DFT-r2SCAN predicts that ScPtPd2 (P4/mmm, no. 123) has a θD^el of 332.4 K.
Stillinger-Weber (force field) gives ordered ZnS0.6Se0.4 (R3m, no. 160) (-2.25% uniaxial strain along [0001], other dimensions held) a total energy per atom referenced to zero strain of 4.717 meV per atom and a uniaxial normal stress (compression negative) of -3.338 GPa.
DFT-r2SCAN gives SrLa2RuO6 (R-3, no. 148) (remark: doubtful) a conduction-band effective mass of 2.70 m_e.
SCAN gives indium (Im-3m, no. 229) a mean density of states in a window of roughly ±0.2 eV centred on EF of 0.434 states/eV per atom and a mean carrier speed at the Fermi energy of 15.74 10⁵ m/s.
DFT-r2SCAN gives HfZrLiCuSn4 (Pmm2) an optical reflectance for 589 nm light of 52.42 %, a refractive index n (λ = 589 nm) of 3.465, an optical extinction coefficient at a wavelength of 589 nm of 3.032, a refractive index n (λ = 193 nm) of 1.153 and an optical extinction coefficient at a wavelength of 193 nm of 2.588.
GAM gives nitrous oxide (Pnma, no. 62) (at 4 GPa) a calculated energy gap of 5.74 eV.
PET-OMat-S (machine-learned potential) predicts that NbPd4Au3 (I4/mmm, no. 139) has a compression modulus of 156 GPa.
DFT-PBEsol predicts that LiNa2AgO2 (I4/mmm) (remark: doubtful) has a direction-averaged hole mass mh (harmonic mean) of 2.063 m_e.
rVV10 predicts that C18H8B2N4O4 (P-1, no. 2) (at 2 GPa) (remark: doubtful) has a direction-averaged hole mass mh (harmonic mean) of 0.937 m_e.
DFT-HSE06 gives Zr6MnSn2 (P-62m) (at 4 GPa) a mean density of states in a window of roughly ±0.2 eV centred on EF of 0.823 states/eV per atom.
DFT-r2SCAN predicts that Mn5Au (Cmmm, no. 65) has a magnetic moment of 0.00 Bohr magnetons per atom.
DFT-PBEsol gives PbSnTe2 (P2/m, no. 10) a volume per atom of 32.0 Å³ per atom.
HSE12 gives CaLaPt2Si4 (Amm2, no. 38) a volume per atom of 19.0 Å³ per atom.
DFT-r2SCAN predicts that Zr6GeSi (P-6m2) has a formation enthalpy of -0.38 eV atom⁻¹.
r2SCAN+SOC predicts that Pt7Al (Fm-3m) (+2% uniaxial strain along [111]) (remark: doubtful: the average over energy may be far from the value at the Fermi level itself, and can even change the other way) has a mean density of states in a window of roughly ±0.2 eV centred on EF of 0.945 states/eV per atom.
TPSS gives PbBi2S4 (Cmcm, no. 63) an onset energy of strong light absorption (abs. coeff. 10/μm) of 1.729 eV, an optical reflectance for 589 nm light of 47.98 %, a refractive index n (λ = 589 nm) of 5.185, a refractive index n (λ = 193 nm) of 0.999 and an optical extinction coefficient at a wavelength of 193 nm of 1.697.
DFT-PBEsol gives Sr2In2Bi (Cmmm, no. 65) a volume per atom of 31.2 Å³ per atom.
SCAN predicts that LaIrSbO6 (P312, no. 149) (-4.5% biaxial strain in the (0001) plane) has a mean density of states in a window of roughly ±0.2 eV centred on EF of 0.473 states/eV per atom, a spin polarisation of the electronic states near the Fermi level of -97.99 % and a maximum spin magnetic moment on a single atom of 0.648 Bohr magnetons.
DFT-r2SCAN gives Sc4SbTe4 (I4/m, no. 87) a formation enthalpy of -1.31 eV atom⁻¹.
DFT-r2SCAN gives FeMnCo2Ni8 (P-31m) a cell length a of 4.315 Å, a c lattice constant of 8.095 Å, a D_calc of 8.883 g/cm3 and a mean nearest-neighbour distance of 2.472 Å.
r2SCAN+D3(BJ) gives C5H9NO3S (P1, no. 1) (at 4.5 GPa) a volume per atom of 7.6 Å³ per atom. As measured, C5H9NO3S (P1) at ambient pressure has a volume of 9.70 Å³/atom (298 K, diffraction).
MACE-MPA-0 (machine-learned potential) predicts that Ti2Cr (I4/mmm, no. 139) (-1.5% biaxial strain in the (001) plane) has a volume per atom of 14.5 Å³ per atom.
PET-OMat-S (machine-learned potential) gives V5Te4 (I4/m, no. 87) (at 1.5 GPa) a volume per atom of 20.2 Å³ per atom.
DFT-HSE06 predicts that VCu3 (P63/mmc, no. 194) (remark: not the ground state) has a compression modulus of 114 GPa.